1. SnTa₃ [Pm3̄n]: r2SCAN+rVV10 magnetic moment 0.0 μB/atom
2. Hg₂PI [I4̄2d]: PBEsol calculated energy gap 0.5 eV
3. InAu₂Ag₄NbTi₂ [P4/mmm], (001) surface plane, alternative slab cut: r2SCAN surface energy per unit area 0.9 J/m²
4. NbSe₅ [Cmcm], (041) surface plane: r2SCAN+rVV10 surface energy per unit area 0.3 J/m²
5. BiNdTeO₆ [P2₁2₁2₁], temperature: 300: HSE06 κ_L along c at 300 K (HSE06, phonon BTE) 1.74 W/mK
6. Ti₃La₄O₁₂ [R3̄], temperature: 300: HSE06 κ_L along c at 300 K (HSE06, phonon BTE) 2.35 W/mK
7. thortveitite-type indium pyrosilicate: HSE06 smallest HSE06 direct gap between the first and second conduction bands near the band edge 3.52 eV
8. Cu2Ta4O11 [P212121]: r2SCAN+U K_0 190 GPa
9. Rb11Ag3O5 [R3m]: r2SCAN+rVV10, from the optical spectrum ω_p,intra 2.54 eV
10. BFO [Cc]: r2SCAN+U K_0 78 GPa; vs measured: BiFeO3 (R3c): bulk modulus 100 GPa (powder, synchrotron XRD in a diamond anvil cell at room temperature)
11. MgRb₂I₄ [P2₁/m]: r2SCAN+rVV10 V/N 44 Å3/atom
12. GaMn₂SrAs₃ [R3m]: r2SCAN magnetic moment 0.0 μB/atom